Formula & Symmetry & Theory & Calculated direct gap Eg^dir [eV] & experiment \\
\hline
Ge5Te4I2 & C2 & HSE06 & 0.99 & - \\
2H-tungsten sulfoselenide & P63mc & HSE06 & 2.14 & WSeS (alloy, P63/mmc): optical gap = 1.77 eV (1 layer, micro-photoluminescence peak) \\